Task: estimate the DFT-HSE06 result for AgCu₂In₅ [Cm, #8] (biaxially strained by -0.8% in the (001) plane).
Answer: energy relative to the unstrained cell 0.888 meV/atom and mean in-plane stress, positive in tension -0.803 GPa

Task: estimate the DFT-r2SCAN result for In₅GaN₂As₄ [Cm, #8] (biaxially strained by -3% in the (010) plane).
Answer: longest distance from As to its first shell of neighbours 2.744 Å and strain normal to the (010) plane 3.159 %

Experiment gives Ar (solid, Fm-3m) an electron mass of 0.45 m_e (from Wannier series of CH3I impurity, impurity exciton spectra).
Task: estimate the rVV10 result for bcc Ar.
Answer: electron effective mass 0.54 electron masses

Q: What does DFT-r2SCAN give for Nb4InAlC2 [P-6m2]?
A: The density is 7.348 g/cm³, the mean distance to the nearest neighbour is 2.377 Å, the lattice constant a is 3.142 Å, the lattice constant c is 14.21 Å and the mean distance from the Nb site to its 3 nearest neighbours is 2.185 Å.

Q: What does DFT-HSE06 give for Mn [Fm-3m, #225] (under 10 GPa pressure) (remark: doubtful: it includes the strain energy of another functional's geometry)?
A: The enthalpy relative to the P63/mmc structure is -37.37 meV/atom.

Task: estimate the PBEsol+DMFT result for MnCo₂Ge [Fm-3m, #225] (+1.6% equibiaxial strain in (001), other strain components zero).
Answer: largest lasting moment of a d shell in the paramagnet 3.459 μB and largest instantaneous moment of a d shell 3.629 μB

Task: estimate the DFT (LDA) result for HgInGa₄S₈ [P-42m, #111] (remark: doubtful: it includes the strain energy of another functional's geometry).
Answer: formation energy -0.61 eV per atom

When CoGa3 (P42/mnm) is measured, the volume is 15.60 Å³/atom (diffraction).
Q: What does PET-OMat-S (machine-learned potential) give for CoGa3 [P42/mnm]?
A: The volume is 16.0 Å³ per atom.

Task: estimate the DFT-r2SCAN result for Ta₅Mo [Cmmm, #65] (under 16 GPa pressure).
Answer: calculated band gap 0.00 eV

Q: What does PET-OMat-S (machine-learned potential) give for BaCaMn₄Sb₄ [Pm, #6] (remark: doubtful: it relaxed to a cell whose proportions differ from the given one's by over 8%; without LO-TO splitting)?
A: The highest zone-center phonon is 235 cm⁻¹.

Task: estimate the PET-OMat-S (machine-learned potential) result for Ba₃PdO₄ [R-3c, #167].
Answer: bulk modulus 67 GPa

Q: What does PET-OMat-S (machine-learned potential) give for PtNiAl2 [P4/mmm] (P4/mmm order with 33% unlike pairs)?
A: The energy relative to the Fm-3m order is 19.19 meV/atom.

Q: What does DFT-r2SCAN give for Cd₃Be₂STe₄ [Cm, #8] (shear strain of +3% between the [010] and [100] directions)?
A: The calculated band gap is 1.60 eV.

Task: estimate the DFT-PBEsol result for Li2MnAlO4 [Pmn21].
Answer: formation energy -2.23 eV per atom

Task: estimate the PET-OMat-S (machine-learned potential) result for Sc4NiPt3Cu4Sn4 [P-43m] (+1% biaxial strain in the (001) plane).
Answer: energy relative to the unstrained cell 0.485 meV/atom and mean in-plane stress, positive in tension 0.448 GPa

Q: What does HSE12s give for SrCu₄Sn₂ [I4/mcm, #140] (biaxially strained by +1.2% in the (001) plane)?
A: The volume is 19.4 Å³ per atom.

Q: What does MACE-MPA-0 (machine-learned potential) give for Ta₃Ru₄Cu [Pmmm, #47] (+2% uniaxial deformation along [001])?
A: The energy relative to the unstrained cell is 4.460 meV/atom and the uniaxial stress, positive in tension is 4.679 GPa.

Q: What does revTPSS give for Zr₄MoN₄ [I4/m, #87]?
A: The calculated band gap is 0.00 eV.

Task: estimate the vdW-DF2 result for Mg₂Pb₃GeSn₂S₈ [C2/m, #12] (cell parameters taken from Mg₂Pb₃GeSn₂Se₈).
Answer: calculated smallest direct gap 0.542 eV

Q: What does DFT-r2SCAN give for TaNb₆WC₄ [P3m1, #156] (under 8 GPa pressure)?
A: The volume is 13.4 Å³ per atom.

Q: What does PET-OMat-S (machine-learned potential) give for Ni₂CuSn₂ [P3m1, #156]?
A: The volume is 16.1 Å³ per atom.

Q: What does DFT-PBEsol give for Mg5ZnSe3Te3 [P3m1] (+0.75% biaxial strain in the (11-20) plane)?
A: The calculated smallest direct gap is 1.527 eV.

Task: estimate the DFT-r2SCAN result for Na₂TeF₆ [P-31m, #162] (P-31m ordering, 33% unlike pairs).
Answer: median energy of the optical transitions 5.812 eV and energy relative to the P312 order 369.5 meV/atom

Task: estimate the DFT-HSE06 result for PbZnSSe [P6₃mc, #186].
Answer: calculated band gap 1.87 eV